DFT results

GGA-PBEsol run on CaTa2O6 (space group Pnma) (remark: of the electrons alone, at long wavelengths) finished: index of refraction = 2.24, birefringence = 0.207
r²SCAN0 run on CaO (remark: of the electrons alone, at long wavelengths) finished: index of refraction = 1.79, birefringence = 0.000; vs experiment: refractive index 1.83 (cubic, at 589 nm, light microscopy)
HSE run on spinel CdCr2Se4 (space group Fd-3m), on the r2SCAN+rVV10 structure (remark: on the structure from r²SCAN+rVV10, of the electrons alone, at long wavelengths) finished: index of refraction = 2.96, birefringence = 0.000; vs experiment: refractive index 3.02 (spinel, 298 K)
revPBE+D3 run on weissbergite (TlSbS2) (space group P-1) (remark: D3 may have made this false; of the electrons alone, at long wavelengths) finished: index of refraction = 3.06, birefringence = 0.598
HSE run on rock-salt EuS (space group Fm-3m) (remark: of the electrons alone, at long wavelengths) finished: index of refraction = 2.44, birefringence = 0.000; vs experiment: refractive index 2.43 (at 589 nm)
PBE0 run on double perovskite NbInSr2O6 (space group P2_1/c) (remark: of the electrons alone, at long wavelengths) finished: index of refraction = 2.02, birefringence = 0.00758
r²SCAN with independent particles and r²SCAN's gap, at long wavelengths run on GaP, r2SCAN-optimized structure finished: index of refraction = 3.09, birefringence = 0.000; vs experiment: refractive index 3.02
revPBE run on NdPO4 (space group P21/c) (remark: of the electrons alone, at long wavelengths) finished: index of refraction = 1.86, birefringence = 0.0901; vs experiment: refractive index 1.793 (monazite, at 589 nm, least principal value, natural mineral)
BLYP run on PrScO3 (space group Pnma) (remark: of the electrons alone, at long wavelengths) finished: index of refraction = 2.20, birefringence = 0.0578; vs experiment: PrScO3 (Pnma): refractive index 2.2 (film, ellipsometry at 400 nm)
GGA-PBE run on MgO (remark: of the electrons alone, at long wavelengths) finished: index of refraction = 1.80, birefringence = 0.000; vs experiment: refractive index 1.74 (at 589 nm)
HSE run on paraelectric SbSI, after r2SCAN+rVV10 structural relaxation (remark: on the structure from r²SCAN+rVV10, of the electrons alone, at long wavelengths) finished: index of refraction = 2.95, birefringence = 0.938; vs experiment: SbSI (phase not stated): refractive index 3.8 (single crystal, greatest principal value, typical value)
r²SCAN+rVV10 with independent particles and HSE06's gap, at long wavelengths run on NaCl-type KI, after r2SCAN+rVV10 structural relaxation finished: index of refraction = 1.72, birefringence = 0.000; vs experiment: refractive index 1.677 (cubic, at 589 nm, 298 K)